Simulation summary

When vacancy-ordered double perovskite cesium hexabromostannate is calculated with HSE06, the calculated minimum vertical band gap is 2.342 eV.
We ran HSE06 on CaTiH4 (space group R-3m) (on the lattice of SrTiH4) and found that its single-crystal elastic constant C33 is 125.6 GPa, its single-crystal elastic constant C44 is 51.55 GPa, its Poisson's ratio (Hill) is 0.145, its polycrystalline P-wave velocity is 6.868 km s⁻¹, its polycrystalline transverse sound velocity is 4.426 km s⁻¹ and its elastic Debye temperature θ$_D$ is 659.6 K.
We ran HSE06+D3 on AlCl₂Br (space group C2/m) and found that its calculated minimum vertical band gap is 5.981 eV.
When Cr$_3$Rh$_{13}$ (space group Amm2) is calculated with PBEsol, the density of electronic states g(E) within roughly 0.4 eV on either side of the Fermi level is 1.172 states/eV per atom, the spin polarisation of the electronic states near the Fermi level is 8.99 % and the highest spin moment of any atom is 1.233 Bohr magnetons.
When Ne (space group Fm-3m) is calculated with LDA (VWN)+SOC, the calculated VBM–CBM gap is 11.54 eV. When Ne (Fm-3m) is measured, the band gap is 21.58 eV (at an unstated temperature, by optical transmission, on a film).
We ran HSE06 on BaSCl (space group C2/m) and found that its volume is 30.6 Å3/atom.
When Ta2NbW5 (space group Fmm2) is calculated with PET-OMAD-S (machine-learned potential), the energy relative to the ordered I4/mmm structure is 3.069 meV/atom.
We ran MACE-MPA-0 (machine-learned potential) on Ti4InAs3 (space group P63/mmc) and found that its single-crystal elastic constant C44 is 86.25 GPa, its Poisson's ratio (Hill) is 0.273, its polycrystalline P-wave velocity is 5.243 km s⁻¹, its polycrystalline transverse sound velocity is 2.930 km s⁻¹ and its elastic Debye temperature θ$_D$ is 370.1 K.
We ran MGGAC on C14H16Sb2S6 (space group P-1) (at 4 GPa) and found that its calculated VBM–CBM gap is 0.65 eV.
When Ga2S2Te (space group I41md) (-2% biaxial strain in the (110) plane) is calculated with SevenNet-0 (machine-learned potential), the volume is 26.5 Å3/atom.
When C$_6$H$_4$ClNO (space group P2$_1$) is calculated with r²SCAN+D3(BJ), the longest H–neighbour distance in the first coordination sphere is 1.082 angstrom.
When YScCSe (space group P6$_3$mc) is calculated with r2SCAN, the a-axis lattice constant is 3.642 angstrom, the c-axis lattice parameter is 12.77 angstrom, the calculated density is 5.090 g/cm3 and the mean nearest-neighbour distance is 2.528 angstrom.
When hexagonal zinc telluride (space group P6$_3$mc) is calculated with WC, the effective mass of electrons is 0.08 mₑ. As measured, ZnTe (F-43m) has an electron mass of 0.13 m_e.
We ran LDA on Cd4GeSiO8 (space group P2/m) (+1.6% biaxial strain in the (010) plane) and found that its effective mass of electrons is 0.16 mₑ.
We ran r2SCAN on InGa$_5$P$_2$As$_4$ (space group Pm) and found that its volume is 22.8 Å3/atom.
When Hg$_3$S$_2$Se (space group R3m) is calculated with MACE-MPA-0 (machine-learned potential), the minimum optical phonon frequency ω$_{min}$ at the Γ point (imaginary modes negative) is 21.99 1/cm.
We ran MVS on Pd$_5$AuCd$_2$ (space group I4/mmm) and found that its density of electronic states g(E) within roughly 0.2 eV on either side of the Fermi level is 0.565 states/eV per atom.
We ran SCAN on In$_2$AlPAs$_2$ (space group P3m1) (6 GPa) and found that its calculated VBM–CBM gap is 1.20 eV.
When CrCoGe (space group P$\bar{6}$2m) is calculated with LDA (remark: doubtful: it includes the strain energy of another functional's geometry), the ΔH$_f$ is -0.06 eV atom⁻¹.
We ran HSE06 on Hf$_2$NbGe$_2$ (space group P4/mbm) and found that its ΔH$_f$ is -0.78 eV atom⁻¹.
When Ga4AsBi3 (space group P-43m) is calculated with r2SCAN, the optical reflectance for 589 nm light is 39.65 %, the 589 nm refractive index is 3.587, the extinction coefficient k at 589 nm is 1.653, the 193 nm refractive index is 0.847 and the extinction coefficient k at 193 nm is 2.200.
When YCr$_2$Si$_2$ (space group I4/mmm) ((001) in-plane biaxial strain of +1%) is calculated with PBEsol, the perpendicular strain ε$_⊥$ along the (001) normal is -0.645 %.
We ran PBEsol on MnPd2Al4 (space group R-3m) and found that its net magnetization is 0.26 μB per atom.
We ran PBEsol on keatite (silica) (uniaxially strained by +0.75% along [001]) and found that its a-axis lattice constant is 7.523 angstrom, its c-axis lattice parameter is 9.162 angstrom, its calculated density is 2.309 g/cm3, its mean nearest-neighbour distance is 1.616 angstrom, its minimum distance from O to its nearest neighbors is 1.612 angstrom and its longest O–neighbour distance in the first coordination sphere is 1.624 angstrom. Measurements on unstrained SiO2 (amorphous, fused quartz glass) find a density of 2.2 g/cm³ (293 K). Measurements on unstrained SiO2 (keatite, tetragonal, P41212) find a = 7.456, c = 8.604 Å.